DFT results

formula & symmetry & case & measured & theory & remark & result \\
\hline
CuPd₂V & Fmmm, #69 & - & - & OFR2 & - & magnetic moment 0.00 μB per atom \\
Heusler SnCo₂Zr & Fm-3m, #225 & - & - & DFT (PBEsol) & doubtful & spin polarisation near the Fermi level 54.18 % \\
Pt₂Mo₂TiTa₃ & I4mm, #107 & - & - & DFT-LDA & - & calculated band gap 0.00 eV \\
TaFeCo4 & F-43m & - & - & SCAN+rVV10 & - & density of states within about 0.2 eV of the Fermi level 1.036 states/eV per atom; spin polarisation near the Fermi level -56.10 %; largest spin moment on one atom 2.896 μB \\
CaSrO₂ & R-3m, #166 & (0001) biaxial strain, ε∥ = +2%, ε⊥ = 0 & - & DFT-LDA & - & calculated smallest direct gap 3.532 eV \\
Mg2Cu3Si-type Co₃Mn₂Ge & - & - & - & PBEsol+SOC & - & magnetic moment 1.90 μB per atom \\
C20H12N4S4 & C2/c & at 2 GPa & - & HSE06+D3(BJ) & - & calculated band gap 1.80 eV \\
HfTiNbGe & P4mm & - & - & DFT (PBEsol) & - & elastic Debye temperature 306.2 K \\
body-centered cubic Ru & - & - & Ru (P63/mmc): volume 13.57 Å³/atom (diffraction) & EAM (force field) & - & volume 13.4 Å³ per atom \\
C₃H₉ClSi & P2₁/m, #11 & (100) plane strained biaxially by +1% & unstrained C3H9ClSi (P21/m): volume 11.72 Å³/atom (157 K, diffraction) & PET-OMat-S+D3(BJ) (machine-learned potential) & - & volume 11.1 Å³ per atom \\
GaAuNa₂F₆ & C2/m, #12 & (100) plane strained biaxially by +1% & - & HSE06 hybrid DFT & - & longest distance from Na to its first shell of neighbours 2.458 Å; strain normal to the (100) plane -0.508 % \\
GaAu₂Mn & Fm-3m, #225 & - & - & HSE06 hybrid DFT & - & magnetic moment 1.09 μB per atom \\